Simulation summary

Crystal, Symmetry, System, Functional, Remark, Result, measured
MgCd2Zn4S7, Cm, "V_S⁰ center (site 3 of 7), 28-atom supercell", HSE06, -, calculated widest gap near the Fermi level 2.256 eV; calculated gap between filled and empty levels 2.256 eV, -
In2Ga3Al3P8, Pm, "Ti_Al center (site 2 of 3), site fraction 1/6", HSE06, doubtful, calculated widest gap near the Fermi level 1.541 eV, -
MnAlSi, I4mm, -, r2SCAN-L, -, calculated widest gap near the Fermi level 0.690 eV; calculated gap between filled and empty levels 0.690 eV, -
CaSnO3, R-3, "Pt substituting for Sn, 1 in 8", HSEsol, -, calculated widest gap near the Fermi level 4.160 eV; calculated gap between filled and empty levels 4.160 eV, "undoped CaSnO3 (R-3): band gap 4.4 eV (powder, optical absorption)"